formula & symmetry & system & theory & remark & result & expt. \\
\hline
ordered Ga₀.₅Al₀.₅N & - & (110)-oriented slab, about 8 Å thick ({100} on the underlying cubic axes), with B for the outermost Al & DFT-LDA & - & E_vac − EF 5.43 eV & - \\
CrNb₂CN₂ & Immm & - & SevenNet-l3i5 (machine-learned potential) & - & bulk modulus B 204 GPa & - \\
PbSnP2 & P3m1 & - & DFT-LDA & - & average volume per atom 29.0 A^3/atom & - \\
tin hydride (Sn₃H) & - & freestanding sheet & DFT (PBEsol) & - & DOS near EF (about ±0.2 eV) 0.030 states/eV per atom & - \\
titanium tungsten silicide (Ti₃WSi₈) & Pm & Sn_Si (next to 4 Si and 4 Ti), 1 in 32 & r2SCAN meta-GGA & doubtful: it includes the strain energy of another functional's geometry & substitution energy E_sub 1.48 eV & - \\
aluminum indium gallium nitride (Al₃In₂Ga₃N₈) & P-4 & - & PBE+D3(BJ) & doubtful: it includes the strain energy of another functional's geometry & formation energy referenced to the P-4 phases of In₅Ga₃N₈ and Al₅Ga₃N₈ 31.69 meV per atom & - \\
HgAlInS₂Se₂ & C2 & V_Hg⁰, 35-atom cell, from the pure elements & r2SCAN+D3(BJ) & doubtful: it includes the strain energy of another functional's geometry & formation enthalpy 3.07 eV & - \\
magnesium vanadium oxide (MgV₂O₆) & C2/m & Mg_V⁰, 27-atom cell & DFT (PBEsol) & - & calculated largest energy gap near the Fermi level 1.961 eV; calculated energy separation between the highest filled and lowest empty states 0.153 eV & - \\
In2PAs & P3m1 & - & r2SCAN meta-GGA & - & unit-cell parameter a 4.247 angstrom; c lattice constant 20.81 angstrom & - \\
CaZrAl₂Pb₂ intermetallic & I4mm & - & DFT (PBEsol) & doubtful & DOS near EF (about ±0.2 eV) 0.419 states/eV per atom & - \\
(010) ordered In₀.₅Al₀.₅N surface & Pmn2₁ & 17.7 Å film & DFT-LDA & - & E_vac − EF 5.19 eV & - \\
Al5GaPAs2Sb3 & Pm & - & PET-OMat-S (machine-learned potential) & - & Voigt–Reuss–Hill shear modulus 33.90 GPa; VRH Young's modulus 84.87 GPa; highest Γ-point phonon frequency of the simulation cell 396.5 cm-1; formation energy referenced to the Pm phases of Ga₆PAs₂Sb₃ and Al₆PAs₂Sb₃ 9.848 meV per atom; isotropic Poisson ratio (VRH) 0.252; theoretical Vickers hardness (Hv, empirical model) 5.119 GPa & - \\
PdTa₂S₂Se₄ & Cm & freestanding sheet, 1 layer & PBE+D3(BJ) & - & mean distance to the closest neighbouring atom 2.478 angstrom; thickness excluding van der Waals radii 3.751 angstrom; unit-cell parameter a 3.320 angstrom; unit-cell parameter b 18.61 angstrom & - \\
Al₇GaTe₂Se₂S₄ & - & freestanding sheet & DFT (PBE) & - & calculated VBM–CBM gap 1.48 eV & - \\
Cd3Mg2ZnTe6 & P31m & - & DFT (PBEsol) & - & directional harmonic mean hole mass ⟨1/mh*⟩⁻¹ 0.273 m_0; Voigt–Reuss–Hill shear modulus 13.77 GPa; VRH Young's modulus 37.11 GPa; highest Γ-point phonon frequency of the simulation cell 238.3 cm-1; formation energy referenced to the P3m1 phases of CdZnTe₂ and CdMgTe₂ -0.962 meV per atom; isotropic Poisson ratio (VRH) 0.347 & - \\
Mo6C5 & C2/m & (110) surface, 13.2 Å film & PET-OMAD-S (machine-learned potential) & - & E_surf 2.15 J m⁻² & - \\
3R-MoSe₂ & - & - & HSEsol & - & calculated VBM–CBM gap 1.19 eV & MoSe2 (3-layer polytype, R3m): optical gap 1.4 eV (nanostructure, 2 layers, 4 K, photoluminescence) \\
barium zinc antimonide (Ba₂ZnSb₂) & C2/c & Cd_Zn, 1 in 6 & DFT (PBEsol) & - & substitution energy E_sub 0.12 eV & - \\
wurtzite SnC & P6₃mc & - & DFT-LDA & - & unit-cell parameter a 3.529 angstrom; c lattice constant 5.781 angstrom; theoretical density 6.961 g cm⁻³; mean distance to the closest neighbouring atom 2.161 angstrom; shortest distance between non-H atoms 2.161 angstrom & - \\
InAlAsSb & P3m1 & neutral In vacancy (next to 4 As), 36-atom cell & HSEsol & doubtful & total spin moment ms of the cell 1 Bohr magnetons & - \\
lithium rhodium arsenide (LiRh₂As) & Fm-3m & (110) surface, 6.2 Å film & DFT (PBEsol) & - & DOS near EF (about ±0.2 eV) 0.432 states/eV per atom & - \\
Cd₄P₆ICl & C2 & - & DFT (PBEsol) & - & directional harmonic mean hole mass ⟨1/mh*⟩⁻¹ 0.507 m_0; Voigt–Reuss–Hill shear modulus 25.70 GPa; VRH Young's modulus 65.78 GPa; highest Γ-point phonon frequency of the simulation cell 462.5 cm-1; formation energy referenced to the C2/c phases of Cd₂P₃I and Cd₂P₃Cl 3.444 meV per atom; isotropic Poisson ratio (VRH) 0.280 & - \\
HfSTe & P3m1 & sheet, 5 layers & PBE+D3(BJ) & - & calculated VBM–CBM gap 0.00 eV & - \\
(110) chalcopyrite CuGaS₂ surface & I-42d & 7.5 Å film & WC & doubtful: it includes the strain energy of another functional's geometry & E_surf 0.54 J m⁻² & - \\
(11-20) Al₄PAs₂Sb surface & R3m & 10.2 Å film & SevenNet-0 (machine-learned potential) & - & E_surf 0.53 J m⁻² & - \\
tantalum niobium nitride (Ta₂NbN₃) & P3 & W_Nb (3-fold site), 1 in 6 & revPBE & doubtful: it includes the strain energy of another functional's geometry & substitution energy E_sub 1.77 eV & - \\
(11-20) alpha-GeTe surface & R3m & 6.3 Å film & DFT (PBE) & - & electron affinity 4.32 eV & GeTe (R3m): electron affinity 4.2 eV (2e+20 carriers per cm³, from Al-Al2O3-GeTe junction, tunnelling) \\
(001) rock-salt PbS surface & Fm-3m & 5.9 Å film & DFT-LDA & - & mean distance to the closest neighbouring atom 2.641 angstrom; separation of the film's two opposite outermost atomic planes 2.800 angstrom; shortest interatomic distance 2.641 angstrom & - \\
(110) ordered Cd₀.₅Zn₀.₅Te surface & I-42d & 4.4 Å film & DFT (PBE) & - & calculated VBM–CBM gap 2.29 eV & - \\
(001) bcc Fe surface & - & 9.9 Å film & DFT-LDA & doubtful: it includes the strain energy of another functional's geometry & E_surf 3.40 J m⁻² & Fe (δ, Im-3m): mean surface energy 2.08 J/m² (at the melting point) \\
indium aluminum oxide (InAlO₃) & R32 & Pb_Al, 1 in 8 & DFT (PBE) & - & unit-cell parameter a 5.311 angstrom; c lattice constant 13.93 angstrom; mean dopant-site bond length (CN = 6) 2.312 angstrom; per-atom volume change ΔV/V0 3.941 % & - \\
potassium antimonide (KSb₂) & C2/m & (010) surface, 8.4 Å film & rSCAN & - & electron affinity 3.61 eV & - \\